Crystal, Space group, Theory, Average volume per atom [Å³ per atom], experiment
HgRbSbSe3, "P2_1/c, No. 14", r²SCAN+rVV10, 31.0, volume 30.79 Å³/atom (diffraction)